C2H6MnO6S (Fddd): calculated and measured properties

Volume. In the lab it is 9.26 Å³/atom (291 K, diffraction). Calculations give 8.99 Å³/atom with r2SCAN+U+rVV10.